At the PBE level, CsCl-type LaCd (Pm-3m) shows a largest atomic magnetic moment of 0.10 μ_B, a magnetization of 0.04 T, a spin polarization ratio at the Fermi energy (absolute value) of 10 % and an energy of the lowest non-ferromagnetic order relative to the ferromagnetic state of 0.2 meV per magnetic atom.
At the r2SCAN level, elpasolite LuLiCs<sub>2</sub>Cl<sub>6</sub> shows an energy gain upon hole self-trapping of 0.88 eV and a single-particle level of the hole polaron measured from the VBM of 2.75 eV.
According to r2SCAN, CsNaPd4As4 (Amm2) has an atomic volume of 23.7 Å^3/atom.
At the HSE (33% exact exchange) with charged-cell correction level, GaAs:Zn ([Zn] = 10^19.9 cm⁻³, growth temperature 1000 °C, anion share 0.65) shows an acceptor level E<sub>A</sub> of 0.0236 eV.
At the r2SCAN, against HSE06's band edges level, interstitial H in Li2Mg2AlP3 (Imm2) shows a donor energy level below the bottom of the conduction band of 0.80 eV, an acceptor ionisation energy (E<sub>A</sub> − E<sub>V</sub>) of 1.39 eV and an ionisation energy of the defect's deepest level with respect to the closer band edge of 0.80 eV.
According to PBE-D4, a ZIF with beryllium centers, chlorine at ring sites 4 and 5, and bromine at site 2 has a real part of the refractive index of 1.574, a static dielectric constant of 2.74 and a LCD of 8.51 angstrom.
At the r2SCAN+rVV10 level, a (001)-oriented monoclinic PbGeS<sub>2</sub> surface (P2<sub>1</sub>) shows a valence band maximum below the vacuum level of 4.53 eV.
According to r2SCAN+U, trigonal NiSrTeO<sub>6</sub> (P312) has a calculated smallest direct gap of 1.96 eV.
In the lab, Al9Co2Eu (P6/mmm) shows a volume of 17.40 Å³/atom (293 K, diffraction). According to r2SCAN, hexagonal Al<sub>9</sub>Co<sub>2</sub>Eu (P6/mmm) has an atomic volume of 17.1 Å^3/atom.
At the PBEsol, harmonic level, trigonal Ce<sub>2</sub>CsN<sub>3</sub> (P-3m1) shows a lowest Γ-point optical phonon frequency (PBEsol, negative if imaginary) of 32 cm-1, a PBEsol maximum zone-center phonon frequency without the nonanalytic term of 465 cm-1, a PBEsol frequency of the softest cell-doubling mode (negative values denote imaginary modes) of 22 cm-1, a largest imaginary phonon frequency from PBEsol (shown as negative, 0 if none) of 0 cm-1, a PBEsol highest phonon frequency ω<sub>max</sub> of 526 cm-1 and an average phonon frequency (PBEsol) of 220 cm-1.
According to HSE06, with the vacuum from r2SCAN, a (0001)-oriented rhombohedral ZnThPN surface (R-3m) has an ionization energy (HSE06) of 5.01 eV and an EA (HSE06) of 3.20 eV.
At the PET-OMat, on slabs that it relaxed and DFT didn't level, rocksalt ScS shows an area-weighted surface energy ⟨γ⟩ from the Wulff construction (MLIP-relaxed slabs, no DFT relaxation) of 0.38 J m-2, an area fraction of the dominant facet family in the Wulff shape (slabs relaxed by MLIP only) of 100 %, a Wulff shape flatness (slabs relaxed with an MLIP only) of 1, an equilibrium crystal shape (ECS) elongation from MLIP-only slab relaxations of 1 and a Wulff shape sphericity from slabs relaxed only with a machine-learned potential of 0.81.
At the a hybrid's calculation of manganese's light (HSE06 ΔSCF on r2SCAN+U's structure, scaled to measurement) level, rhombohedral Cd<sub>3</sub>Zn<sub>3</sub>B<sub>4</sub>O<sub>12</sub> (R3) shows an E<sub>em</sub>(Mn²⁺) of 1.84 eV.
At the r2SCAN+rVV10 level, rhombohedral PaAcO<sub>4</sub> (R-3m) shows a mass density of 9.54 g/cm^3, an energy above the lowest-energy combination of other phases of 76 meV per atom and a cohesive energy per atom of 7.60 eV atom⁻¹.
In the lab, Lu2Ge2O7 (P41212) shows a volume of 12.43 Å³/atom (diffraction). According to LDA, pyrochlore Lu<sub>2</sub>Ge<sub>2</sub>O<sub>7</sub> has an atomic volume of 10.4 Å^3/atom.
According to r2SCAN, ErCu2Ge2 (I4/mmm) has a formation energy per atom of -0.53 eV atom⁻¹.
According to r2SCAN, Hf6Co7Ga16 (Fm-3m) has a mass density of 10.19 g/cm^3, an energy above the lowest-energy combination of other phases of 60 meV per atom, a cohesive energy per atom of 4.39 eV atom⁻¹ and an electronic DOS g(E<sub>F</sub>) of 0.60 per eV per atom.
According to r2SCAN+rVV10, rhombohedral Al<sub>2</sub>MgSe<sub>4</sub> (R-3m) has a formation energy per atom of -1.13 eV atom⁻¹.
According to r2SCAN, CuScS2 (P3m1) has a magnetic moment of 0.00 μB/atom.
According to r2SCAN, H at an interstitial site (H<sub>i</sub>) in orthorhombic PbNi<sub>2</sub>Gd<sub>2</sub> (Cmmm) has a binding energy of a single interstitial H atom of 0.50 eV, an excess volume of the cell with one added H atom over the pristine cell of 1.6 Å^3 and a change in total magnetic moment of the cell on adding one H atom of 0.04 μ_B.
At the r2SCAN+rVV10 level, K2PdF4 (P4/mmm) (no spin) shows a calculated VBM–CBM gap of 1.71 eV.
According to vdW-DF3-opt2, AsTeI (P3m1) has a sliding barrier ΔE<sub>slide</sub> of 2.36 meV/Å^2 and an energy barrier for interlayer sliding at the more resistant gap if two exist of 2.36 meV/Å^2.
At the r2SCAN+rVV10 level, rhombohedral ordered CdBr<sub>1.5</sub>Cl<sub>0.5</sub> (R-3m) shows an atomic volume of 27.9 Å^3/atom.
At the r2SCAN level, tetragonal CrY<sub>2</sub>O<sub>6</sub> (I-42m) shows a magnetic moment of 0.00 μB/atom.
According to r2SCAN, H at an interstitial site (H<sub>i</sub>) in rhombohedral ordered Sr<sub>0.5</sub>Ca<sub>0.5</sub>Ni<sub>2</sub> (R-3m) has a binding energy of a single interstitial H atom of 0.56 eV, an excess volume of the cell with one added H atom over the pristine cell of 5.0 Å^3 and a change in total magnetic moment of the cell on adding one H atom of -0.29 μ_B.
At the r2SCAN level, orthorhombic In<sub>2</sub>Li<sub>4</sub>O<sub>5</sub> (Cmmm) shows a mass density of 4.64 g/cm^3, an energy above the lowest-energy combination of other phases of 47 meV per atom and a cohesive energy per atom of 4.21 eV atom⁻¹.
At the HSE06 level, tetragonal AlTlO<sub>2</sub> (I-42d) shows a calculated VBM–CBM gap of 3.66 eV.
At the r2SCAN level, monoclinic LaNaS<sub>2</sub> (C2) shows an atomic volume of 25.5 Å^3/atom.
According to PBEsol, Si: the Si(001) surface with 1 B, 1 Cl and 2 Si added, structure 4af86b has an energy change from the start of -0.63 eV.
According to r2SCAN+rVV10, tetragonal HfK<sub>2</sub>Cl<sub>6</sub> (I4/m) has an atomic volume of 26.8 Å^3/atom.
According to optB86b-vdW, a (001)-oriented monoclinic HgPb<sub>2</sub>O<sub>2</sub>Cl<sub>2</sub> surface (C2/m) has a surface energy of 0.25 J m-2.
At the r2SCAN+rVV10 level, tetragonal HgAg<sub>2</sub>O<sub>2</sub> (I4/mmm) shows a calculated VBM–CBM gap of 0.00 eV.